crystal & space group & system & theory & remark & result & measured \\
\hline
Rh3Ta2Y & P4/mmm, No. 123 & - & r²SCAN & - & density of states within about 0.2 eV of the Fermi level 0.905 states/eV per atom & - \\
Rb4ClBr3 & Pm-3m & +1.2% uniaxial strain along [110] & PBEsol+D3(BJ) & - & lowest optical phonon at the zone centre (negative if imaginary) 29.13 cm⁻¹ & - \\
ZnCd6Se7 & R3m, No. 160 & constrained to the Cd6ZnS7 lattice & B3LYP+SOC & - & calculated band gap 1.93 eV & - \\
monoclinic barium carbonate & - & at p = 12 GPa & r²SCAN & - & static dielectric constant 8.5 & BaCO3 (Pnma) at ambient pressure: static permittivity = 8.53 (291 K, at 200 kHz) \\
RbIBr2 & R-3m & - & AM05 & - & volume 36.7 Å³/atom & - \\
PbSi3C3Sn & Pm, No. 6 & (001) biaxial strain, ε = -2% & r2SCAN+rVV10 & - & density of states within about 0.2 eV of the Fermi level 0.290 states/eV per atom; energy relative to the unstrained cell 10.56 meV/atom; mean in-plane stress, positive in tension -5.495 GPa & - \\
GaMoO4 & I4_1md, No. 109 & - & PET-OMat-S (machine-learned potential) & - & volume 11.0 Å³/atom & - \\
ordered In0.5Ga0.5S & Pmn2_1, No. 31 & -1.6% [010] uniaxial strain & HSE & - & calculated smallest direct gap 2.938 eV & - \\
L12 Co3Ti & - & (110) biaxial strain, ε = +2.4% & r²SCAN & doubtful & density of states within about 0.2 eV of the Fermi level 0.813 states/eV per atom; mean Fermi velocity 2.748 10⁵ m/s; spin polarisation near the Fermi level -92.70 %; largest spin moment on one atom 1.377 μB; energy relative to the unstrained cell 15.01 meV/atom; mean in-plane stress, positive in tension 8.356 GPa & - \\
CsSbSTe & R3m & - & r2SCAN+SOC & - & volume 34.4 Å³/atom & - \\
NbNaS3 & R-3, No. 148 & - & SOGGA11 & - & static dielectric constant 21.8 & - \\
alpha-GeTe & R3m & - & r2SCAN0 & - & calculated band gap 1.39 eV & optical gap = 0.5 eV \\
ordered Ge0.6Si0.4 & R-3m, No. 166 & (0001) biaxial strain, ε = +1.5% & r²SCAN & - & energy relative to the unstrained cell 5.946 meV/atom; mean in-plane stress, positive in tension 2.854 GPa & - \\
NbNO & I4_1md, No. 109 & - & MS0 & - & calculated band gap 1.43 eV & NbNO (P21/c): optical gap = 2.1 eV (at an unstated temperature, on a film) \\
Pt2SnS2Se4 & C2, No. 5 & - & r2SCAN+rVV10 & - & formation energy -0.49 eV/atom & - \\
ordered In0.6Al0.4P & I-4m2, No. 119 & +2% biaxial strain in (001), no Poisson relaxation & GGA-PBEsol & - & energy relative to the unstrained cell 9.253 meV/atom; mean in-plane stress, positive in tension 3.051 GPa & - \\
cobalt monosilicide & Immm, No. 71 & constrained to the RuSi lattice & r²SCAN & doubtful: differences from other cells or methods may come from unequal k-meshes, smearings or other settings; without LO-TO splitting & highest zone-center phonon 445 cm-1 & unstrained CoSi (P213): highest zone-centre phonon = 420 cm⁻¹ (single crystal, infrared reflectivity) \\
CuPt5 & P-62m, No. 189 & - & LDA & doubtful: it includes the strain energy of another functional's geometry & formation energy 0.03 eV/atom & - \\
Al2TeSe & C2 & - & SevenNet-l3i5 (machine-learned potential) & - & bulk modulus 54 GPa & - \\
KBr2 & R-3m, No. 166 & - & DD-r2SCANH & - & calculated smallest direct gap 3.982 eV & - \\
WVHf2 & Fm-3m, No. 225 & constrained to the Nb2VW lattice & r²SCAN & - & density of states within about 0.2 eV of the Fermi level 0.953 states/eV per atom; mean Fermi velocity 4.614 10⁵ m/s; spin polarisation near the Fermi level 4.64 %; largest spin moment on one atom 2.248 μB & - \\
NiGaAs & F-43m & - & r²SCAN & - & formation energy -0.28 eV/atom & - \\
LiTlS & P3m1 & +2.25% shear strain between [0001] and [1-100] & GGA-PBEsol & without LO-TO splitting & highest zone-center phonon 374 cm-1 & - \\
ordered Cd0.6Zn0.4S0.8Te0.2 & R3m, No. 160 & - & PET-MAD-S 1.6 (machine-learned potential) & - & volume 24.7 Å³/atom & - \\